L10 TiAl, Ta_Ti, 1 in 16 by DFT (PBEsol) → substitution energy 0.29 eV
Heusler NbNi2Sn (110) surface, 13.0 Å film by HSE12s → density of states within about 0.2 eV of the Fermi level 0.424 states/eV per atom
Sr6TaO8 (Fm-3m, No. 225), Ca_Sr, 1 in 12 by r2SCAN+SOC → density of states within about 0.4 eV of the Fermi level 0.281 states/eV per atom
YScIn2N4 (Cmmm, No. 65), O_N (next to 4 In, 1 Sc and 1 Y), 1 in 16 by HSE06 hybrid DFT → calculated widest gap near the Fermi level 0.657 eV, calculated gap between filled and empty levels 0.000 eV
Sc3Pd2 (P4/mbm), (100) surface, 7.3 Å film by PET-MAD-S 1.6 (machine-learned potential) → surface energy 1.55 J/m2
Fe5Co4Ni (110) surface (P4/m, No. 83), 8.8 Å film by HSE06 hybrid DFT (remark: doubtful: it includes the strain energy of another functional's geometry) → surface energy 2.66 J/m2
TiPd6In (P4/mmm, No. 123), In_Ti^{0}, 32-atom cell, from the pure elements by r2SCAN meta-GGA → defect formation energy 1.08 eV
Ir4Al (001) surface (I4/m, No. 87), 9.6 Å film by DFT (PBEsol) → density of states within about 0.2 eV of the Fermi level 0.931 states/eV per atom
TiPt4S3Se7 (P3m1, No. 156) by rVV10 (remark: doubtful: the average over energy may be far from the value at the Fermi level itself, and can even change the other way) → density of states within about 0.4 eV of the Fermi level 0.323 states/eV per atom
In2SeS (110) surface (Pmn2_1, No. 31), 7.6 Å film by r2SCAN+D4 → electron affinity 4.59 eV
CdHg4STe4 (100) surface (Imm2, No. 44), 6.8 Å film by r2SCAN meta-GGA → electron affinity 4.08 eV
Ta3V4Sn (P4/mmm, No. 123), Sn_V^{0}, 32-atom cell, from the pure elements by HSE06 hybrid DFT (remark: doubtful: it includes the strain energy of another functional's geometry) → defect formation energy 0.68 eV
HfZr5C5 (P-1, No. 2), Va_Zr^{0} (site 1 of 3), 33-atom cell by DFT (PBEsol) → density of states within about 0.4 eV of the Fermi level 0.357 states/eV per atom
Co2NiAl (P4/mmm), Ga substituting for Al, 1 in 8 by PBEsol+DMFT → largest lasting moment of a d shell in the paramagnet 0.750 μB, largest instantaneous moment of a d shell 1.552 μB
GeS (Amm2, No. 38), Ga_Ge (4-fold site), 1 in 12 by HSE06 hybrid DFT → density of states within about 0.4 eV of the Fermi level 0.120 states/eV per atom
KPbBi (P6_3mc, No. 186) by HSE06 hybrid DFT → calculated smallest direct gap 0.579 eV
MgLaRhSi2 (I-4m2), (100) surface, 8.2 Å film by HSE06 hybrid DFT (remark: doubtful: it includes the strain energy of another functional's geometry) → surface energy 1.44 J/m2
ZnPbTi4N2 (P-6m2, No. 187), In_Ti (site 2 of 2), 1 in 16 by rVV10 → substitution energy 3.88 eV
SnCdHg2Se4 (I-42m, No. 121) by CAM-B3LYP (remark: doubtful: it includes the strain energy of another functional's geometry) → energy of mixing from SnHg3Se4 and SnCd3Se4 in the I-42m structure 1.805 meV/atom
Sc7AlN8 (Pmmm, No. 47), P_N (site 1 of 4), 1 in 16 by DFT (PBEsol) → calculated gap between filled and empty levels 0.000 eV
wolframite-type ScNbO4 (P2/c) by r2SCAN0 → calculated widest gap near the Fermi level 6.312 eV, calculated gap between filled and empty levels 6.312 eV; vs measured: band gap = 4.8 eV (monoclinic wolframite-type, powder, UV-vis diffuse reflectance)
La6Cu3Zn10In2Ga9 (P1, No. 1), middle pair by optPBE-vdW (remark: doubtful: the average over energy may be far from the value at the Fermi level itself, and can even change the other way) → density of states within about 0.4 eV of the Fermi level 0.403 states/eV per atom
InTaO4 (C2/m), (001) surface, 13.2 Å film by N12 → electron affinity 5.73 eV
CaRh3Sn2 (P6mm, No. 183), Sr_Ca, 1 in 6 by r2SCAN meta-GGA → density of states within about 0.4 eV of the Fermi level 0.479 states/eV per atom